Computed values

With PET-OMat-S (machine-learned potential), we obtain for IrPdSi$_4$Ti$_2$ in Pm a G$_{VRH}$ of 41.70 GPa and an aggregate Young's modulus Y (VRH) of 114.7 GPa.
With SevenNet-l3i5 (machine-learned potential), we obtain for Cr$_2$GeO$_4$ in Fd$\bar{3}$m (remark: not the ground state) a G$_{VRH}$ of 14.55 GPa, an aggregate Young's modulus Y (VRH) of 42.61 GPa, a stiffness matrix element C11 of 228.6 GPa, a stiffness matrix element C12 of 185.4 GPa and a stiffness matrix element C44 of 11.11 GPa.
With PET-OMat-S (machine-learned potential), we obtain for Al4As3Sb in Pmm2 a G$_{VRH}$ of 36.50 GPa, an aggregate Young's modulus Y (VRH) of 91.54 GPa, a Voigt-Reuss-Hill Poisson ratio ν$_{VRH}$ of 0.254, a Vickers hardness (empirical model) of 5.512 GPa, a longitudinal sound speed in the polycrystalline material of 5.426 km s⁻¹ and a speed of sound (shear waves, polycrystal) of 3.116 km s⁻¹.
With MACE-MPA-0 (machine-learned potential), we obtain for scandium arsenate in I$\bar{4}$ a G$_{VRH}$ of 10.64 GPa, an aggregate Young's modulus Y (VRH) of 27.49 GPa, a stiffness matrix element C11 of 42.18 GPa, a stiffness matrix element C12 of 2.64 GPa, a stiffness matrix element C13 of 17.69 GPa and a stiffness matrix element C33 of 41.34 GPa.
Calculations on Mo$_3$N$_5$Zr$_2$ in R$\bar{3}$m with MACE-MPA-0 (machine-learned potential) yield a G$_{VRH}$ of 61.59 GPa, an aggregate Young's modulus Y (VRH) of 169.9 GPa, a stiffness matrix element C11 of 323.1 GPa, a stiffness matrix element C12 of 222.2 GPa, a stiffness matrix element C13 of 185.8 GPa and a stiffness matrix element C33 of 291.2 GPa.
Calculations on HfN$_2$OSi in Cc with SevenNet-0+D3(BJ) (machine-learned potential) yield a G$_{VRH}$ of 45.71 GPa, an aggregate Young's modulus Y (VRH) of 122.8 GPa, a Voigt-Reuss-Hill Poisson ratio ν$_{VRH}$ of 0.343, a longitudinal sound speed in the polycrystalline material of 5.894 km s⁻¹, a speed of sound (shear waves, polycrystal) of 2.884 km s⁻¹ and a Debye characteristic temperature from elastic data of 389.8 K.
With MACE-MPA-0+D3(BJ) (machine-learned potential), we obtain for AlGa$_2$O$_6$Sc in R3 a G$_{VRH}$ of 92.05 GPa, an aggregate Young's modulus Y (VRH) of 239.3 GPa, a stiffness matrix element C11 of 360.3 GPa, a stiffness matrix element C12 of 165.6 GPa, a stiffness matrix element C13 of 117.7 GPa and a stiffness matrix element C33 of 291.2 GPa.
Calculations on DyY in R$\bar{3}$m with PET-OMat-S (machine-learned potential) yield a G$_{VRH}$ of 17.58 GPa, an aggregate Young's modulus Y (VRH) of 45.51 GPa, an energy relative to the P$\bar{6}$m2 phase of 20.08 meV atom⁻¹, a Voigt-Reuss-Hill Poisson ratio ν$_{VRH}$ of 0.294, a longitudinal sound speed in the polycrystalline material of 3.031 km s⁻¹ and a speed of sound (shear waves, polycrystal) of 1.637 km s⁻¹.
Calculations on zinc metastannate in R$\bar{3}$ (same cell size and shape as ZnGeO$_3$) with rigid-ion Morse (force field) yield a G$_{VRH}$ of 108.5 GPa, an aggregate Young's modulus Y (VRH) of 292.8 GPa, a stiffness matrix element C11 of 477.6 GPa, a stiffness matrix element C12 of 280.7 GPa, a stiffness matrix element C13 of 244.2 GPa and a stiffness matrix element C33 of 439.6 GPa.
With PBEsol, we obtain for Ga2InN3 in P-3m1 a G$_{VRH}$ of 121.5 GPa, an aggregate Young's modulus Y (VRH) of 305.3 GPa, a stiffness matrix element C11 of 389.7 GPa, a stiffness matrix element C12 of 139.3 GPa and a stiffness matrix element C13 of 94.28 GPa.
With MACE-MPA-0 (machine-learned potential), we obtain for GeNiRe in F$\bar{4}$3m a G$_{VRH}$ of 26.03 GPa, an aggregate Young's modulus Y (VRH) of 74.75 GPa, a stiffness matrix element C11 of 214.2 GPa, a stiffness matrix element C12 of 185.7 GPa, a stiffness matrix element C44 of 38.97 GPa and a Voigt-Reuss-Hill Poisson ratio ν$_{VRH}$ of 0.436.
Calculations on Fe$_2$Ni$_4$PdPt in Pmmm with PET-OMat-S (machine-learned potential) yield a G$_{VRH}$ of 82.84 GPa, an aggregate Young's modulus Y (VRH) of 211.9 GPa, a Voigt-Reuss-Hill Poisson ratio ν$_{VRH}$ of 0.279, a longitudinal sound speed in the polycrystalline material of 4.981 km s⁻¹, a speed of sound (shear waves, polycrystal) of 2.757 km s⁻¹ and a Debye characteristic temperature from elastic data of 395.7 K.
Calculations on W3Mo4 in R3m with EAM (force field) yield a G$_{VRH}$ of 137.5 GPa, an aggregate Young's modulus Y (VRH) of 356.8 GPa, a stiffness matrix element C11 of 473.5 GPa, a stiffness matrix element C12 of 200.9 GPa, a stiffness matrix element C13 of 206.3 GPa and a stiffness matrix element C33 of 471.6 GPa.
With PET-OMat-S+D3(BJ) (machine-learned potential), we obtain for BiNb$_2$O$_{10}$Ta in P$\bar{4}$ a G$_{VRH}$ of 28.49 GPa, an aggregate Young's modulus Y (VRH) of 70.33 GPa, a stiffness matrix element C11 of 73.36 GPa, a stiffness matrix element C12 of 25.55 GPa, a stiffness matrix element C13 of 24.27 GPa and a stiffness matrix element C33 of 106.6 GPa.
Calculations on As$_2$Ga$_3$Sb in P3m1 with PET-OMAD-S (machine-learned potential) yield a G$_{VRH}$ of 34.08 GPa, an aggregate Young's modulus Y (VRH) of 85.11 GPa, a stiffness matrix element C11 of 106.6 GPa, a stiffness matrix element C12 of 33.13 GPa, a stiffness matrix element C13 of 27.90 GPa and a stiffness matrix element C33 of 116.8 GPa.
With MACE-MPA-0 (machine-learned potential), we obtain for AlInPSb in Pmm2 a G$_{VRH}$ of 25.93 GPa, an aggregate Young's modulus Y (VRH) of 68.02 GPa, a Voigt-Reuss-Hill Poisson ratio ν$_{VRH}$ of 0.311, a Vickers hardness (empirical model) of 3.916 GPa, a longitudinal sound speed in the polycrystalline material of 4.626 km s⁻¹ and a speed of sound (shear waves, polycrystal) of 2.420 km s⁻¹.
With PET-OMAD-S (machine-learned potential), we obtain for N$_8$Nb$_7$Zr in Pmmm a G$_{VRH}$ of 152.1 GPa and an aggregate Young's modulus Y (VRH) of 392.7 GPa.
With PBEsol, we obtain for InO$_3$Sc in R32 a G$_{VRH}$ of 67.43 GPa, an aggregate Young's modulus Y (VRH) of 178.8 GPa, a stiffness matrix element C11 of 286.5 GPa, a stiffness matrix element C12 of 150.7 GPa and a stiffness matrix element C13 of 115.6 GPa.
With PET-OMat-S (machine-learned potential), we obtain for ordered VSn$_{0.5}$Ge$_{0.5}$ in Pmmm a G$_{VRH}$ of 50.29 GPa, an aggregate Young's modulus Y (VRH) of 132.8 GPa, a Voigt-Reuss-Hill Poisson ratio ν$_{VRH}$ of 0.320, a longitudinal sound speed in the polycrystalline material of 5.055 km s⁻¹, a speed of sound (shear waves, polycrystal) of 2.599 km s⁻¹ and a Debye characteristic temperature from elastic data of 341.4 K.
With PET-OMat-S (machine-learned potential), we obtain for hcp Zn in P63/mmc (remark: doubtful: it relaxed to a cell whose proportions differ from the given one's by over 8%) a G$_{VRH}$ of 17.17 GPa, an aggregate Young's modulus Y (VRH) of 47.30 GPa, a stiffness matrix element C11 of 105.6 GPa, a stiffness matrix element C12 of 52.23 GPa, a stiffness matrix element C13 of 61.92 GPa and a stiffness matrix element C33 of 59.96 GPa. In the lab, Zn (P63/mmc) shows a shear modulus of 39.4 GPa (hcp, polycrystal), a Young's modulus of 100 GPa (hcp), a C11 of 161 GPa (hexagonal, single crystal, 298 K, adiabatic), a C12 of 36.4 GPa (single crystal, 300 K), a C13 of 50 GPa (hexagonal, single crystal, 298 K, adiabatic) and a C33 of 61.1 GPa (hexagonal, single crystal, 298 K).
With PET-MAD-S 1.6 (machine-learned potential), we obtain for Ag$_2$CdSe$_4$Si in I$\bar{4}$ a G$_{VRH}$ of 12.22 GPa, an aggregate Young's modulus Y (VRH) of 33.95 GPa, a stiffness matrix element C11 of 63.07 GPa, a stiffness matrix element C12 of 46.79 GPa, a stiffness matrix element C13 of 45.02 GPa and a stiffness matrix element C33 of 57.81 GPa.
Calculations on CoCrFeNi in Pmm2 with MACE-MPA-0 (machine-learned potential) yield a G$_{VRH}$ of 91.65 GPa, an aggregate Young's modulus Y (VRH) of 233.5 GPa, a Voigt-Reuss-Hill Poisson ratio ν$_{VRH}$ of 0.274, a longitudinal sound speed in the polycrystalline material of 5.923 km s⁻¹, a speed of sound (shear waves, polycrystal) of 3.305 km s⁻¹ and a Debye characteristic temperature from elastic data of 490.3 K. When CoCrFeNi (Fm-3m) is measured, the Young's modulus is 226 GPa. When CoCrFeNi (fcc, Fm-3m) is measured, the Poisson's ratio is 0.28 (polycrystal), the longitudinal speed of sound is 5.861 km/s (polycrystal) and the transverse speed of sound is 3.22 km/s (polycrystal). When CoCrFeNi (fcc, Fm-3m) is measured, the shear modulus is 90.8 GPa.
With rVV10, we obtain for chromium mononitride in I4/mmm a G$_{VRH}$ of 146.4 GPa, an aggregate Young's modulus Y (VRH) of 365.1 GPa, a maximum spin magnetic moment on a single atom of 2.064 μB, a Voigt-Reuss-Hill Poisson ratio ν$_{VRH}$ of 0.247, a longitudinal sound speed in the polycrystalline material of 8.485 km s⁻¹ and a speed of sound (shear waves, polycrystal) of 4.920 km s⁻¹. Measurements on CrN (Fm-3m) find a Young's modulus of 400 GPa (298 K) and a Poisson's ratio of 0.22 (film). Measurements on CrN (orthorhombic, Pnma) find an ordered moment of 2.4 μB (for Cr).
With EAM (force field), we obtain for Ni$_2$Pd in P$\bar{3}$m1 a G$_{VRH}$ of 53.40 GPa, an aggregate Young's modulus Y (VRH) of 142.6 GPa, a stiffness matrix element C11 of 233.2 GPa, a stiffness matrix element C12 of 108.4 GPa, a stiffness matrix element C13 of 92.15 GPa and a stiffness matrix element C33 of 248.6 GPa.